With r2SCAN+rVV10, we obtain for indium sulfide (In4S3) in Pnnm an atomic volume of 25.3 Å3/atom.
With DFT (r2SCAN), we obtain for yttrium actinium rhodium oxide (YAc2RhO7) in Cmcm an atomic volume of 14.5 Å3/atom.
With r2SCAN+rVV10, we obtain for AlSbSiB3N3Te in P3 an atomic volume of 18.9 Å3/atom.
Calculations on Co3Mn7O11 in P1 with r2SCAN+U yield an atomic volume of 10.9 Å3/atom.
With r2SCAN+U, we obtain for Sr3Fe2Si3O12 in Ia-3d an atomic volume of 11.8 Å3/atom.
Calculations on SrAcGaTiO6 in F-43m with DFT (r2SCAN) yield an atomic volume of 12.1 Å3/atom.
Calculations on calcium pyrovanadate in P-1 with hybrid DFT (HSE06) yield an atomic volume of 13.3 Å3/atom.
Calculations on Si2OS3 in P-31m with HSE06+D3 yield an atomic volume of 20.3 Å3/atom.
With r2SCAN+rVV10, we obtain for willemite-II Si3N4 in I-43d an atomic volume of 9.5 Å3/atom. Measurements on Si3N4 (P63/m) find a volume of 10.39 Å³/atom (150 K, diffraction).
With DFT (r2SCAN), we obtain for Ba2Ti2Fe2As4O in I4/mmm an atomic volume of 20.7 Å3/atom. In the lab, it shows a volume of 20.16 Å³/atom (298 K, diffraction).
Calculations on lithium indium iodide (Li2InI3) in Cmcm with vdW-DF3-opt2 yield an atomic volume of 31.0 Å3/atom.
With DFT (r2SCAN), we obtain for calcium nickel nitride (Ca2NiN2) in I4/mmm an atomic volume of 15.3 Å3/atom. When it is measured, the volume is 15.56 Å³/atom (297 K, diffraction).
Calculations on yttrium nickel hafnium oxide (Y4Ni3HfO14) in R-3m with r2SCAN+U yield an atomic volume of 11.3 Å3/atom.
Calculations on Ca2AgN in P-1 with DFT (r2SCAN) yield an atomic volume of 20.2 Å3/atom.
With r2SCAN+rVV10, we obtain for titanium tin telluride (Ti6SnTe) in Pm-3 an atomic volume of 17.8 Å3/atom.
Calculations on ScHSe in P-6m2 with DFT (r2SCAN) yield an atomic volume of 13.9 Å3/atom.